First-principles data

Calculations on lautite (AsCuS) with SevenNet-l3i5 (machine-learned potential) yield an average volume per atom of 20 Å3/atom. As measured, it has a volume of 19.37 Å³/atom (diffraction).